First-principles data

CaZnGa2Al (I-4m2), +1.5% equibiaxial strain in (001) by BLYP → density of electronic states g(E) within roughly 0.2 eV on either side of the Fermi level 0.263 states/eV per atom, energy relative to the unstrained structure 2.688 meV/atom, average of the two in-plane principal stresses (tension taken as positive) 1.407 GPa
VF2Cl2 (P2/c), at a pressure of 6 GPa by rVV10 → average volume per atom 15.6 Å³ per atom
SrMgTi2O6 (Fm-3m) by MACE-MPA-0+D3(BJ) (machine-learned potential) → E_form -3.04 eV atom⁻¹
Ba3Cu2O5 (Immm) by PBEsol+DMFT → maximum dynamically screened moment of a d shell in the paramagnetic state 0.154 Bohr magnetons, instantaneous d-shell moment (maximum over sites) 0.702 Bohr magnetons, quasiparticle mass renormalisation 1.407
LaBr2Cl (Cmcm) by DFT-PBEsol → bulk modulus K 14 GPa
ScAsSe3 (P21/m) by DFT-HSE06 → volumetric mass density 4.770 g/cm^3, average nearest-neighbor distance 2.633 angstrom, cell parameter a 6.812 angstrom, cell length b 3.815 angstrom, unit-cell edge length c 9.822 angstrom, β (conventional cell) 103.3 °
Sc2O2S (P-3m1), -3% uniaxial strain along [0001] by DFT-HSE06 → computed band gap 3.49 eV
CsRbLa2O4 (P-6m2), -1.5% biaxial strain in the (0001) plane by TM → energy relative to the unstrained structure 5.836 meV/atom, average of the two in-plane principal stresses (tension taken as positive) -2.911 GPa
white P (P-1) by r2SCAN+D3(BJ) (remark: without LO-TO splitting) → highest optical phonon frequency at Γ 620 cm-1; vs experiment: P (orthorhombic A17 black phosphorus, Cmce): highest zone-centre phonon = 467 cm⁻¹ (Raman)
Ca6S5Se (C2/m) by DFT-r2SCAN → computed smallest valence-to-conduction band gap at the same k-point 3.339 eV
RbInI2 (C2/c) by PET-OMat-S (machine-learned potential) → bulk modulus K 7 GPa
WCuAl4 (P4/mmm) by WC → density of electronic states g(E) within roughly 0.2 eV on either side of the Fermi level 0.413 states/eV per atom
Li3Zr3PdPt2Ga3 (Imm2) by DFT-r2SCAN → volumetric mass density 8.829 g/cm^3, average nearest-neighbor distance 2.723 angstrom, cell parameter a 4.459 angstrom, cell length b 13.38 angstrom, unit-cell edge length c 6.307 angstrom, mean Pt–neighbor distance (8 nearest neighbors) 2.734 angstrom
Ti4S5Te3 (P3m1), on the lattice of Sn4S5Te3 by BEEF-vdW (remark: doubtful: it relaxed to a cell whose proportions differ from the given one's by over 8%) → density of electronic states g(E) within roughly 0.4 eV on either side of the Fermi level 0.716 states/eV per atom
WRu3Al2 (P4/mmm) by PET-OMat-S (machine-learned potential) → lowest optical phonon frequency at Γ (imaginary shown as negative) 103.0 cm-1
CuAlGe (F-43m) by DFT-r2SCAN → density of electronic states g(E) within roughly 0.2 eV on either side of the Fermi level 0.173 states/eV per atom, mean Fermi velocity ⟨vF⟩ 7.430 10⁵ m/s
KNa2VO4 (I-42m), at a pressure of 2.5 GPa by DD-r2SCANH → computed smallest valence-to-conduction band gap at the same k-point 7.673 eV
RuGe (R-3m) by PBEsol+DMFT → maximum dynamically screened moment of a d shell in the paramagnetic state 0.257 Bohr magnetons, instantaneous d-shell moment (maximum over sites) 1.544 Bohr magnetons, quasiparticle mass renormalisation 1.265
RuRh2Ga3 (P4/mmm) by DFT (LDA) → density of electronic states g(E) within roughly 0.2 eV on either side of the Fermi level 0.288 states/eV per atom
Be2CdZnSe4 (R3m) by DFT (LDA) → electron effective mass m* 0.14 m0
Ti3Ta6Mo2W (Immm) by DFT-r2SCAN → average volume per atom 17.1 Å³ per atom
Ba2La2Ag2SeS5 (Cm) by MACE-MPA-0 (machine-learned potential) → E_form -1.64 eV atom⁻¹
Na2AuPO4 (I-42m) by AM05 → electron effective mass m* 0.46 m0
Y2C electride (R-3m), -0.8% biaxial strain in the (0001) plane by PET-OMAD-S (machine-learned potential) → lowest optical phonon frequency at Γ (imaginary shown as negative) 131.3 cm-1